Simulation summary

Task: estimate the GGA-PBEsol result for tetragonal Cs2RbFeF6 (I4/m, #87) (ferromagnetic (110) sheets with alternating magnetization).
Answer: total magnetic moment per atom 0.00 μB/atom

Q: What does rev-vdW-DF2+U give for Cu2MnSiS3Se (Cm)?
A: The total magnetic moment per atom is 0.62 μB/atom.

Q: What does r²SCAN give for trigonal Mo2Re2S3Te5 (P3m1, #156) (external pressure of 0.5 GPa)?
A: The total magnetic moment per atom is 0.08 μB/atom.

Q: What does LDA give for BaFeTeO6 (P312)?
A: The total magnetic moment per atom is 0.22 μB/atom.

Q: What does TPSS give for cubic KAc2OsSe6 (Fm-3m, #225)?
A: The total magnetic moment per atom is 0.28 μB/atom.

When Fe0.333Co0.333Ni0.333 (alloy, Fm-3m) is measured, the saturation moment per atom is 1.702 μB (5 K, SQUID magnetometry).
Task: estimate the GGA-PBEsol result for orthorhombic FeCoNi (Amm2, #38).
Answer: total magnetic moment per atom 1.58 μB/atom

Task: estimate the HSE result for monoclinic Ni2AgCu5 (C2/m, #12) (uniaxial [001] strain of +3%).
Answer: total magnetic moment per atom 0.19 μB/atom

Q: What does WC give for Fe6GaGe (P-6m2) (-3% biaxial strain in the (0001) plane, other dimensions held)?
A: The total magnetic moment per atom is 1.53 μB/atom.

Q: What does GGA-PBEsol give for cubic V2Ti2O7 (Fd-3m, #227)?
A: The total magnetic moment per atom is 0.35 μB/atom.

Q: What does r²SCAN give for Ba3Cr2O8 (R-3m) (+0.75% biaxial strain in the (10-10) plane)?
A: The total magnetic moment per atom is 0.15 μB/atom.

Task: estimate the rMGGAC result for tetragonal MnCdS2 (P-4m2, #115) (lattice parameters set to MnCoS2 values).
Answer: total magnetic moment per atom 1.24 μB/atom

Task: estimate the r²SCAN result for Mn3Sn2Se2 (R-3m) (spins ferromagnetic).
Answer: total magnetic moment per atom 1.10 μB/atom

Task: estimate the r²SCAN result for triclinic K2Cr2B2O7 (P1, #1).
Answer: total magnetic moment per atom 0.46 μB/atom

Task: estimate the WC result for MnAlSn (P4/nmm) (spins up-down-up-down).
Answer: total magnetic moment per atom 0.00 μB/atom

Q: What does r²SCAN give for Ce3GeN (Pm-3m)?
A: The total magnetic moment per atom is 0.56 μB/atom.

Q: What does MN15-L give for CaCuFeGe2 (I-4m2) (+2.4% biaxial strain in the (001) plane, other dimensions held) (remark: not the ground state)?
A: The total magnetic moment per atom is 0.62 μB/atom.

Measurements on unstrained MnPd5P (anti-CeCoIn5-type tetragonal, P4/mmm) find a saturation moment per atom of 0.5714 μB (powder, 2 K, isothermal magnetization).
Q: What does WC give for tetragonal MnPd5P (P4/mmm, #123) (lattice parameters set to MnNi5P values)?
A: The total magnetic moment per atom is 0.59 μB/atom.

Task: estimate the HISS result for orthorhombic FeCo3Ni2 (Amm2, #38).
Answer: total magnetic moment per atom 1.72 μB/atom

Task: estimate the r²SCAN result for tetragonal CoCu3Pt4 (P4/mmm, #123).
Answer: total magnetic moment per atom 0.35 μB/atom

Q: What does GGA-PBEsol give for orthorhombic Ti6Co5Ir (Immm, #71)?
A: The total magnetic moment per atom is 0.40 μB/atom.

Task: estimate the LDA result for tetragonal Co5CuAl4 (P4/mmm, #123) (lattice parameters set to Ir5CuAl4 values).
Answer: total magnetic moment per atom 0.11 μB/atom

Task: estimate the r2SCAN+rVV10 result for TiFe4In (F-43m) (remark: doubtful).
Answer: total magnetic moment per atom 1.26 μB/atom

When NpNi2 (Fd-3m) is measured, the saturation moment per atom is 0.367 μB (Laves phase, polycrystal, 5 K, extrapolated to saturation).
Q: What does r2SCAN+SOC give for cubic NpNi2 (Fd-3m, #227)?
A: The total magnetic moment per atom is 1.24 μB/atom.

Task: estimate the vdW-DF result for tetragonal Fe4Co2PdNi (P4mm, #99) (uniaxial [110] strain of +2%).
Answer: total magnetic moment per atom 1.93 μB/atom

Q: What does r²SCAN give for tetragonal EuCo4P3 (P4/mmm, #123)?
A: The total magnetic moment per atom is 0.87 μB/atom.

Task: estimate the vdW-DF2 result for orthorhombic Ba2MnS3 (Pnma, #62) (remark: not the ground state).
Answer: total magnetic moment per atom 0.83 μB/atom

Task: estimate the v2-sregTM result for cubic CrFe3Te4 (P-43m, #215) (biaxially strained by -3% in the (001) plane, cell otherwise fixed).
Answer: total magnetic moment per atom 0.96 μB/atom

Task: estimate the LDA result for monoclinic Sr2UCu2S5 (C2/m, #12) (uniaxial [001] strain of +2%).
Answer: total magnetic moment per atom 0.20 μB/atom

Task: estimate the GGA-PBEsol result for cubic Cr3Ge (Fm-3m, #225) ((111) biaxial strain, ε = +1%).
Answer: total magnetic moment per atom 0.47 μB/atom

Q: What does HSE06+D3(BJ) give for VMoS2Te2 (R3m) (on the lattice of WMoS2Te2)?
A: The total magnetic moment per atom is 0.17 μB/atom.

Q: What does r²SCAN give for rhombohedral Mg2Fe3Ga (R-3m, #166)?
A: The total magnetic moment per atom is 1.21 μB/atom.

Q: What does AM05 give for tetragonal TiFe3Al2 (P4/mmm, #123) ((001) biaxial strain, ε = -1.2%)?
A: The total magnetic moment per atom is 0.22 μB/atom.